Calculated properties

Crystal; Symmetry; Theory; Remark; Result; measured
orthorhombic ZnCdMg2S4; Pmn21; the RPA on the volume (on r2SCAN's orbitals); -; V_RPA 22.30 Å³/atom; -
Sr2Cu(OH)6; P21/c; r2SCAN+rVV10; the magnetic order is undecided; "maximum on-site magnetic moment 0.68 Bohr magnetons; μ0M 0.00 T; ferromagnetic stabilization energy relative to the lowest competing magnetic order 0.0 meV per magnetic atom"; -
monoclinic BaMgF4 (barium magnesium fluoride); C2/c; HSE06; -; theoretical band gap Eg 8.4 eV; BaMgF4 (Cmc21): optical gap = 9.5 eV (absorption onset from transmission and excitation spectra)
Ca2MgHgS4; I-42m; HSE06; -; theoretical band gap Eg 3.0 eV; -